DFT results

With RPBE, we obtain for Al2BeO4 (Fd-3m, No. 227) (compare: structure) a volume calculated with the RPBE functional of 8.56 Å³ per atom and an energy of formation E_f at the RPBE level of -2.687 eV/atom. Experimentally, Al2BeO4 (Pnma) has a volume of 8.14 Å³/atom (diffraction). Experimentally, Al2BeO4 (chrysoberyl, Pnma) has a formation enthalpy of -2300.8 kJ/mol (298.15 K).
With RPBE, we obtain for GeRaTe4Tl2 (P-42_1c, No. 114) (compare: mixture) a volume calculated with the RPBE functional of 40.60 Å³ per atom and an energy of formation E_f at the RPBE level of -0.600 eV/atom.
Calculations on CrN3Sc2 (P-3m1, No. 164) (compare: elements) with RPBE yield a volume calculated with the RPBE functional of 10.69 Å³ per atom, an energy of formation E_f at the RPBE level of -1.275 eV/atom and a highest RPBE on-site magnetic moment of 2.19 μ_B.
Calculations on Be11Ce2Fe6 (R-3m, No. 166) (compare: mixture) with RPBE yield a volume calculated with the RPBE functional of 11.29 Å³ per atom, an energy of formation E_f at the RPBE level of -0.090 eV/atom and a highest RPBE on-site magnetic moment of 1.63 μ_B.
With RPBE, we obtain for C2MoOs5Re2 (P-6m2, No. 187) (compare: mixture) a volume calculated with the RPBE functional of 12.87 Å³ per atom and an energy of formation E_f at the RPBE level of 0.000 eV/atom.
With RPBE, we obtain for NdOsTe4Tm4 (Cm, No. 8) (compare: mixture) (remark: 4f levels left out) a volume calculated with the RPBE functional of 30.27 Å³ per atom and an energy of formation E_f at the RPBE level of -1.014 eV/atom.
With RPBE, we obtain for Ta2Ni3CuGa2 (Pn-3m) (compare: mixture) a volume calculated with the RPBE functional of 13.89 Å³ per atom and an energy of formation E_f at the RPBE level of -0.234 eV/atom.
With RPBE, we obtain for Be2CaP2 (P-3m1, No. 164) (compare: elements) a volume calculated with the RPBE functional of 16.46 Å³ per atom and an energy of formation E_f at the RPBE level of -0.720 eV/atom.
Calculations on As4CdCu3 (I-42m, No. 121) (compare: mixture) with RPBE yield a volume calculated with the RPBE functional of 22.90 Å³ per atom and an energy of formation E_f at the RPBE level of 0.242 eV/atom.
Calculations on CO2-V (compare: structure) with RPBE yield a volume calculated with the RPBE functional of 8.08 Å³ per atom and an energy of formation E_f at the RPBE level of -0.675 eV/atom. Measurements on CO2 (Pa-3) find a volume of 14.82 Å³/atom (150 K, diffraction).
Calculations on H3NiTa2 (Cc, No. 9) (compare: mixture) with RPBE yield a volume calculated with the RPBE functional of 9.11 Å³ per atom and an energy of formation E_f at the RPBE level of -0.096 eV/atom.
With RPBE, we obtain for Ir3Ni2Th (P6/mmm, No. 191) (compare: mixture) a volume calculated with the RPBE functional of 16.60 Å³ per atom and an energy of formation E_f at the RPBE level of -0.549 eV/atom.